Simulation summary

compound	space group	case	theory	remark	result	experiment
Mn3AsF12	Im-3m	-	PBE+U	-	computed lowest unoccupied minus highest occupied band energy on the Brillouin-zone sampling grid (can exceed the band gap, 0 if smaller than 0.1 eV) 0.00 eV	-
alpha-trimagnesium dibismuthide	P-3m1	-	PBE	doubtful	isotropic shear modulus μ (Hill approximation) 13.10 GPa; isotropic Young's modulus in the Voigt–Reuss–Hill (VRH) scheme 35.12 GPa; stiffness matrix element C11 59.72 GPa; stiffness matrix element C12 32.59 GPa; stiffness matrix element C13 19.85 GPa; stiffness matrix element C33 67.73 GPa	shear modulus 13.4 GPa (resonant ultrasound spectroscopy), Young's modulus 36 GPa (by resonant ultrasound spectroscopy)
Br4 Cd2 F2 Zn1	I4/mmm	-	PBE0@PBE	-	computed band gap 3.8 eV	-
lithium zinc thiophosphate (LiZnPS4)	I-4	pressure: 0.5 GPa	r2SCAN	-	total (electronic + ionic) dielectric constant 7	-
hexagonal zinc telluride	P6_3mc	uniaxially strained by -3% along [0001], zero transverse strain	PBE	-	strain energy 6.956 meV atom⁻¹; uniaxial stress (tension positive) -2.464 GPa	-
B20 CoSi	P213	+1.5% shear strain between [001] and [110]	MACE-MPA-0+D3(BJ) (machine-learned potential)	-	strain energy 1.094 meV atom⁻¹; shear stress 2.236 GPa	-
As2 Bi1 Mg6 Sb1	C2	-	PBE	-	density ρ 3.817 g/cm³; average distance from each atom to its closest neighbor 2.740 Å	-
La1 Re1 Zn2	P4/mmm	-	PBE	doubtful: it includes the strain energy of another functional's geometry	formation energy per atom 0.2 eV atom⁻¹	-
ordered In0.5Ga0.5Se0.75Te0.25	P3m1	-	LDA	-	wavenumber of the lowest-lying optical phonon at the Brillouin zone centre (negative if imaginary) 19.34 cm-1	-
ordered Mg0.5Cd0.5S	P3m1	-1% strain applied along the [11-20] axis	PBEsol	-	unit-cell parameter a 4.080 Å; lattice parameter c 6.595 Å; density ρ 3.534 g/cm³; average distance from each atom to its closest neighbor 2.466 Å; distance from cadmium to the closest atom in its first coordination shell 2.511 Å; longest Cd–neighbour distance in the first coordination sphere 2.525 Å	-
In2 N5 Sc2 Y1	R3m	under biaxial strain of +0.8% in the (0001) plane	LDA	-	mh* (harmonic average over directions) 0.407 m_e; strain energy 1.943 meV atom⁻¹; mean in-plane normal stress in the tension-positive convention 3.415 GPa	-
CdI2-type magnesium diiodide	P-3m1	under biaxial strain of +2.4% in the (0001) plane	PBE+D3(BJ)	-	mh* (harmonic average over directions) 0.607 m_e; strain energy 6.599 meV atom⁻¹; mean in-plane normal stress in the tension-positive convention 1.284 GPa	-